thallium(I) oxide [#166] | LDA | calculated widest gap in the density of states around E$_{F}$: 0.452 eV | calculated electronic gap between occupied and empty levels: 0.452 eV
lithium triniobate [#8], Pb$_{\mathrm{Li}}$, 1 in 4 | r²SCAN (remark: doubtful: the moment doesn't fit the electron count, so bands are partly filled on this k-mesh) | calculated widest gap in the density of states around E$_{F}$: 1.873 eV | calculated electronic gap between occupied and empty levels: 0.000 eV [experimental value: undoped LiNb3O8 (P21/c): band gap 3.76 eV (powder, diffuse reflectance)]
monoclinic lanthanum vanadate, W$_{\mathrm{V}}$, 1 in 4 | r2SCAN+rVV10 | calculated widest gap in the density of states around E$_{F}$: 2.965 eV | calculated electronic gap between occupied and empty levels: 0.577 eV [experimental value: LaVO4 (P21/c): optical gap 3.4 eV (roughly, from a Tauc plot that assumes an indirect gap, at room temperature, by diffuse reflectance, on a polycrystal)]
Bi$_{2}$Se$_{3}$O$_{10}$ [#15] | DD-RSH-CAM | calculated widest gap in the density of states around E$_{F}$: 6.452 eV | calculated electronic gap between occupied and empty levels: 6.452 eV
Li$_{2}$MnSnSe$_{4}$ [#82], Cr$_{\mathrm{Mn}}$, 1 in 4 | HSE | calculated widest gap in the density of states around E$_{F}$: 1.925 eV | calculated electronic gap between occupied and empty levels: 1.925 eV | total spin moment m$_{s}$ of the cell: 1 μ_B | largest on-site spin moment: 4.474 μ_B [experimental value: undoped Li2MnSnSe4 (orthorhombic): band gap 2.03 eV]
ordered AlP$_{0.75}$As$_{0.125}$Sb$_{0.125}$ [#38], Ge$_{\mathrm{As}}$, 1 in 4 | GGA-PBEsol | calculated widest gap in the density of states around E$_{F}$: 0.319 eV | calculated electronic gap between occupied and empty levels: 0.000 eV
Cu$_{2}$NiSnO$_{4}$ [#10], Mg$_{\mathrm{Cu}}$ (site 1 of 2), 1 in 8 | r²SCAN (remark: doubtful: the moment doesn't fit the electron count, so bands are partly filled on this k-mesh) | calculated widest gap in the density of states around E$_{F}$: 0.741 eV | calculated electronic gap between occupied and empty levels: 0.000 eV
orthorhombic LaGaO3 [Pnma], Hf substituting for La, 1 in 8 | HSE | calculated widest gap in the density of states around E$_{F}$: 4.834 eV | calculated electronic gap between occupied and empty levels: 0.000 eV [experimental value: undoped LaGaO3 (orthorhombic perovskite, Pnma): band gap 4.4 eV]
GaAl$_{2}$P$_{2}$Sb [#119], In$_{\mathrm{Al}}$, 1 in 10 | rVV10 | calculated widest gap in the density of states around E$_{F}$: 0.942 eV | calculated electronic gap between occupied and empty levels: 0.942 eV
Rb$_{2}$N$_{3}$I [#127] | TPSSh | calculated widest gap in the density of states around E$_{F}$: 4.896 eV | calculated electronic gap between occupied and empty levels: 4.896 eV
LiInSi$_{2}$O$_{6}$ pyroxene | HSE | calculated widest gap in the density of states around E$_{F}$: 5.705 eV | calculated electronic gap between occupied and empty levels: 5.705 eV
MgCd$_{6}$SeTe$_{6}$ [#160], Zn$_{\mathrm{Cd}}$ (site 4 of 6), 16.7% Zn | r²SCAN | calculated widest gap in the density of states around E$_{F}$: 1.187 eV | calculated electronic gap between occupied and empty levels: 1.187 eV
La$_{4}$Ti$_{3}$O$_{12}$ [#148], Bi$_{\mathrm{Ti}}$ (site 2 of 2), 1 in 6 | HSE | calculated widest gap in the density of states around E$_{F}$: 1.836 eV | calculated electronic gap between occupied and empty levels: 1.228 eV | total spin moment m$_{s}$ of the cell: 1 μ_B | largest on-site spin moment: 0.177 μ_B [experimental value: undoped La4Ti3O12 (R-3): band gap 3.95 eV (powder, diffuse reflectance onset)]
Hf$_{3}$SnO$_{8}$ [#12], Va$_{\mathrm{Hf}}^{×}$ (site 1 of 2), 36-atom cell | HSE12 (remark: doubtful) | calculated widest gap in the density of states around E$_{F}$: 2.578 eV
Ca$_{3}$GeN$_{3}$ [#148], P$_{\mathrm{N}}$, 1 in 12 | HSE | calculated widest gap in the density of states around E$_{F}$: 1.256 eV | calculated electronic gap between occupied and empty levels: 1.256 eV
ordered Mg$_{0.2}$Hg$_{0.4}$Zn$_{0.4}$Te [#8] | N12-SX | calculated widest gap in the density of states around E$_{F}$: 1.006 eV | calculated electronic gap between occupied and empty levels: 1.006 eV